Calculated properties

HSE06 hybrid DFT predicts that ZrPd$_{6}$Ga (Amm2, #38) (biaxially strained by +0.5% in the (001) plane) has a density of states N(E) averaged over approximately E$_{F}$ ± 0.4 eV of 0.218 states/eV per atom. rSCAN gives Sc2VAsO8 (Amm2) a calculated bandgap energy of 3.65 eV. rev-vdW-DF2 predicts that Sn3TiTe8 (C2/m) has a cell volume per atom of 30.4 Å³/atom. r2SCAN meta-GGA gives LaHfPO6 (P312) a cell volume per atom of 12.6 Å³/atom. SevenNet-0 (machine-learned potential) gives Sc$_{2}$YAlO$_{6}$ (R$\bar{3}$, #148) a formation energy per atom of -3.33 eV/atom. PET-OMat-S (machine-learned potential) predicts that Ti$_{5}$Rh$_{4}$Al (P4/mmm, #123) (remark: without LO-TO splitting) has a maximum zone-center phonon frequency (no LO-TO splitting) of 312 cm^-1. DFT-LDA predicts that AuAlGeSe$_{4}$ (I$\bar{4}$, #82) (lattice fixed to that of AuAlSiSe$_{4}$) has a m$_{h}$* (harmonic average over directions) of 0.200 m₀. r2SCAN meta-GGA gives CoPtNi$_{4}$ (C2/m, #12) a calculated bandgap energy of 0.00 eV. DFT (PBEsol) gives ordered La$_{4}$AsTe$_{2}$Se$_{0.5}$S$_{0.5}$ (C2/m, #12) (remark: without LO-TO splitting) a maximum zone-center phonon frequency (no LO-TO splitting) of 238 cm^-1. TM gives Nb$_{2}$Co$_{8}$NiGa (P3m1, #156) (remark: doubtful: it includes the strain energy of another functional's geometry) a formation energy per atom of -0.06 eV/atom. HSE06+D3(BJ) predicts that ordered Hf$_{0.5}$Zr$_{0.5}$SeTe (C2/m, #12) has a cell volume per atom of 26.2 Å³/atom. HSE06 hybrid DFT predicts that WC-type zirconium monotelluride (uniaxial [1$\bar{1}$00] strain of +1.5%) (remark: doubtful: the average over energy may be far from the value at the Fermi level itself, and can even change the other way) has a density of states N(E) averaged over approximately E$_{F}$ ± 0.2 eV of 0.105 states/eV per atom. HSE06 hybrid DFT gives Mn$_{2}$Rh$_{3}$Ge (P6$_{3}$/mmc, #194) (remark: not the ground state) a calculated bandgap energy of 0.00 eV. HSE06 hybrid DFT gives ordered BaI$_{1.5}$Br$_{0.5}$ (P$\bar{3}$m1, #164) (remark: doubtful: two programs disagree under PBEsol) a calculated bandgap energy of 3.62 eV. r2SCAN meta-GGA gives AuSnSb (F-43m) a unit-cell parameter a of 6.787 Å, a theoretical density of 9.293 g cm⁻³ and a ⟨d$_{NN}$⟩ of 2.939 Å. Experimentally, Cu2SnS3 (Cc) has a formation enthalpy of -263.8 kJ/mol (powder, measured enthalpy of 2CuS + SnS reaction). DFT (PBEsol) gives mohite (dicopper tin trisulfide) a formation energy per atom of -0.37 eV/atom. DFT (PBEsol) gives CsCuAs (C2/m, #12) (biaxially strained by -0.5% in the (100) plane) (remark: doubtful: the k-mesh, or the interpolation on it, may be too coarse) a strain energy E$_{s}$ of 0.369 meV/atom and a ⟨σ$_{∥}$⟩ (tension positive) of -0.297 GPa. r2SCAN meta-GGA gives Mn$_{4}$TaNbO$_{9}$ (P3c1, #158) (lattice fixed to that of Mg$_{4}$TaNbO$_{9}$) a net spin moment of 1.33 μB/atom. PET-OMat-S (machine-learned potential) predicts that ordered In$_{0.2}$Al$_{0.4}$Ga$_{0.4}$Sb (Cc, #9) has a cell volume per atom of 31.3 Å³/atom. mBEEF predicts that Sn$_{3}$SeTe$_{2}$ (I4/mmm, #139) (4 GPa) has a cell volume per atom of 28.0 Å³/atom. PET-OMat-S (machine-learned potential) gives Ta$_{2}$Mo$_{4}$C$_{3}$ (C2/m, #12) (C2/m atomic arrangement with 39% mixed pairs) a formation energy per atom of -0.32 eV/atom. PET-OMat-S (machine-learned potential) gives rubidium dibromoiodide (R$\bar{3}$m, #166) a C$_{11}$ of 5.41 GPa, a C$_{12}$ of 5.03 GPa, a C$_{13}$ of 6.48 GPa, a C$_{33}$ of 13.53 GPa and a C$_{44}$ of -0.92 GPa. rVV10 gives NiNb$_{2}$S$_{4}$Se$_{2}$ (C2/m, #12) a lowest zone-centre optic mode frequency (negative when imaginary) of 72.50 cm^-1. WC gives CsRbP$_{2}$O$_{5}$ (P1, #1) (remark: doubtful: it includes the strain energy of another functional's geometry) a formation energy per atom of -2.17 eV/atom. r2SCAN meta-GGA predicts that BeCdHgTe$_{3}$ (Cm, #8) has a formation energy per atom of -0.38 eV/atom. HSE06+D3 predicts that cinnabar-type mercury oxide (biaxially strained by +0.75% in the (10$\bar{1}$0) plane) has an electron effective mass of 1.18 m₀. DFT (PBEsol) predicts that K2TiBr4I2 (C2/m) (at 6 GPa) (remark: doubtful: two programs disagree under PBEsol) has a median of the optical transition energies of 2.595 eV. SCAN gives BaHfAs$_{2}$O$_{8}$ (P$\bar{3}$m1, #164) (lattice fixed to that of BaHfP$_{2}$O$_{8}$) (remark: doubtful: a control may not isolate what it is meant to, or may not be quite as described) an onset energy of strong light absorption (abs. coeff. 10/μm) of 6.109 eV, a reflectance at 589 nm of 8.634 %, a refractive index at a wavelength of 589 nm of 1.832, a refractive index at a wavelength of 193 nm of 2.529 and an extinction coefficient at 193 nm of 0.493. DFT (PBEsol) gives iron thioindate (I$\bar{4}$, #82) (biaxially strained by -1.5% in the (110) plane) a cell volume per atom of 22.8 Å³/atom. PBEsol+DMFT predicts that LuPd$_{3}$B (Pm$\bar{3}$m, #221) has a calculated bandgap energy of 0.00 eV. SOGGA gives BaPb$_{4}$S$_{5}$ (Immm, #71) (remark: doubtful) a m$_{h}$* (harmonic average over directions) of 0.259 m₀. r2SCAN meta-GGA predicts that Ca$_{2}$CoCuO$_{4}$ (Immm, #71) (Immm atomic arrangement with 50% mixed pairs) has a formation energy per atom of -1.98 eV/atom.